Simulation summary

chalcopyrite CuAlSe2 (I-42d) | DFT-LDA | volume 21 Å³ per atom [experiment: volume 21.54 Å³/atom (diffraction)]